First-principles data

| Formula | experimental value | Functional | Cell volume per atom [Å^3/atom] |
|---|---|---|---|
| α-AgGaO2 | AgGaO2 (Pna21): volume 13.59 Å³/atom (293 K, diffraction) | PET-OMAD-S (machine-learned potential) | 11.9 |